Computed values

* ZnRh₂Ta (Pmmm): DFT (PBEsol) Poisson's ratio νH in the Hill approximation 0.332, polycrystalline P-wave velocity 5.122 km/s, polycrystalline transverse sound velocity 2.567 km/s, Debye temperature derived from elastic moduli 352.6 K
* Mo₅Nb₃ (Im3̄m): DFT (PBEsol) Poisson's ratio νH in the Hill approximation 0.320, polycrystalline P-wave velocity 6.230 km/s, polycrystalline transverse sound velocity 3.204 km/s, Debye temperature derived from elastic moduli 423.7 K
* InPO4 (F-43m): B3LYP Poisson's ratio νH in the Hill approximation 0.432, polycrystalline P-wave velocity 6.657 km/s, polycrystalline transverse sound velocity 2.297 km/s, Debye temperature derived from elastic moduli 275.2 K
* CdCaCs₂Br₆ (Fm3̄m): DFT (PBEsol) Poisson's ratio νH in the Hill approximation 0.295, polycrystalline P-wave velocity 3.108 km/s, polycrystalline transverse sound velocity 1.675 km/s, Debye temperature derived from elastic moduli 171.1 K
* V3PdN (Pm-3m): DFT-LDA Poisson's ratio νH in the Hill approximation 0.302, polycrystalline P-wave velocity 7.374 km/s, polycrystalline transverse sound velocity 3.930 km/s, Debye temperature derived from elastic moduli 579.0 K
* NbK₂AsO₆ (Fm3̄m): DFT (PBEsol) Poisson's ratio νH in the Hill approximation 0.210, polycrystalline P-wave velocity 8.622 km/s, polycrystalline transverse sound velocity 5.224 km/s, Debye temperature derived from elastic moduli 763.2 K
* PdCs₂H₆ (Fm3̄m): DFT-LDA Poisson's ratio νH in the Hill approximation 0.349, polycrystalline P-wave velocity 2.484 km/s, polycrystalline transverse sound velocity 1.196 km/s, Debye temperature derived from elastic moduli 152.2 K
* AlCa₃N (Pm3̄m): DFT-LDA Poisson's ratio νH in the Hill approximation 0.216, polycrystalline P-wave velocity 6.703 km/s, polycrystalline transverse sound velocity 4.035 km/s, Debye temperature derived from elastic moduli 471.4 K
* TiTa2Ru (Immm): DFT (PBEsol) Poisson's ratio νH in the Hill approximation 0.298, polycrystalline P-wave velocity 5.133 km/s, polycrystalline transverse sound velocity 2.751 km/s, Debye temperature derived from elastic moduli 363.0 K
* B3 AlAs: DFT (PBEsol) Poisson's ratio νH in the Hill approximation 0.270, estimated Vickers hardness (empirical correlation) 5.947 GPa, polycrystalline P-wave velocity 5.815 km/s, polycrystalline transverse sound velocity 3.266 km/s, Debye temperature derived from elastic moduli 380.9 K; vs expt.: Poisson's ratio 0.27, Knoop hardness 5 GPa, longitudinal speed of sound 5.7 km/s (approximate, derived from GaAs/AlAs superlattice line frequencies with elastic model, along growth axis, Raman folded acoustic phonons), Debye temperature 417 K (sphalerite)
* PtYSb (F4̄3m): DFT (PBEsol) Poisson's ratio νH in the Hill approximation 0.292, polycrystalline P-wave velocity 4.325 km/s, polycrystalline transverse sound velocity 2.342 km/s, Debye temperature derived from elastic moduli 272.9 K; vs expt.: longitudinal speed of sound 4.409 km/s (polycrystal, 92.4% dense, ultrasonic pulse echo), transverse speed of sound 2.512 km/s (polycrystal, 92.4% dense, ultrasonic pulse echo), Debye temperature 283 K (polycrystal, 92.4% dense, from elastic constants, from ultrasonic pulse-echo speeds of sound)
* rock-salt LiCl (Fm-3m): DFT (PBEsol) Poisson's ratio νH in the Hill approximation 0.225, polycrystalline P-wave velocity 5.549 km/s, polycrystalline transverse sound velocity 3.308 km/s, Debye temperature derived from elastic moduli 430.6 K; vs expt.: Poisson's ratio 0.217 (rock salt, 300 K, Hill average of measured single-crystal constants, ultrasonic pulse), longitudinal speed of sound 5.17 km/s (rock salt, 300 K, Hill average of measured single-crystal constants, ultrasonic pulse), transverse speed of sound 3.046 km/s (rock salt, 295 K, Hill average of measured single-crystal constants, ultrasonic pulse), Debye temperature 422 K (calorimetric, low-temperature limit)
* WCrMo₄Ta₂N₄ (I4mm): DFT (PBEsol) Poisson's ratio νH in the Hill approximation 0.278, polycrystalline P-wave velocity 6.588 km/s, polycrystalline transverse sound velocity 3.651 km/s, Debye temperature derived from elastic moduli 532.5 K
* TaZr₃N (Pm3̄m): DFT (PBEsol) Poisson's ratio νH in the Hill approximation 0.279, polycrystalline P-wave velocity 5.653 km/s, polycrystalline transverse sound velocity 3.132 km/s, Debye temperature derived from elastic moduli 399.3 K
* V₄NiZn₅O₁₆ (C2/m): DFT (PBEsol) Poisson's ratio νH in the Hill approximation 0.323, polycrystalline P-wave velocity 6.381 km/s, polycrystalline transverse sound velocity 3.266 km/s, Debye temperature derived from elastic moduli 491.4 K
* ScCo3Al4 (Im-3m): DFT (PBEsol) Poisson's ratio νH in the Hill approximation 0.340
* AgSc₅Se₈ (F4̄3m): DFT (PBEsol) Poisson's ratio νH in the Hill approximation 0.389, polycrystalline P-wave velocity 4.318 km/s, polycrystalline transverse sound velocity 1.838 km/s, Debye temperature derived from elastic moduli 212.9 K
* Ni₂La₂SiP (P6̄m2): DFT (PBEsol) Poisson's ratio νH in the Hill approximation 0.330, polycrystalline P-wave velocity 5.011 km/s, polycrystalline transverse sound velocity 2.524 km/s, Debye temperature derived from elastic moduli 314.7 K
* VRhBa₂O₆ (Fm3̄m): HSE06 hybrid DFT Poisson's ratio νH in the Hill approximation 0.276, polycrystalline P-wave velocity 6.622 km/s, polycrystalline transverse sound velocity 3.682 km/s, Debye temperature derived from elastic moduli 529.7 K
* TiZr₂N (Immm): DFT (PBEsol) Poisson's ratio νH in the Hill approximation 0.295, polycrystalline P-wave velocity 6.276 km/s, polycrystalline transverse sound velocity 3.383 km/s, Debye temperature derived from elastic moduli 442.1 K
* Sc₃SiC (Pm3̄m): DFT (PBEsol) Poisson's ratio νH in the Hill approximation 0.183, polycrystalline P-wave velocity 8.330 km/s, polycrystalline transverse sound velocity 5.190 km/s, Debye temperature derived from elastic moduli 664.6 K
* AlZr₃C (Pm3̄m): DFT (PBEsol) Poisson's ratio νH in the Hill approximation 0.254, polycrystalline P-wave velocity 6.702 km/s, polycrystalline transverse sound velocity 3.849 km/s, Debye temperature derived from elastic moduli 485.6 K
* GaAlY₆C₂ (Fm3̄m): MACE-MPA-0 (machine-learned potential) Poisson's ratio νH in the Hill approximation 0.200, polycrystalline P-wave velocity 5.897 km/s, polycrystalline transverse sound velocity 3.610 km/s, Debye temperature derived from elastic moduli 418.0 K
* ZnW₂Se₄ (Fd3̄m): DFT (PBEsol) Poisson's ratio νH in the Hill approximation 0.425, polycrystalline P-wave velocity 3.796 km/s, polycrystalline transverse sound velocity 1.368 km/s, Debye temperature derived from elastic moduli 169.3 K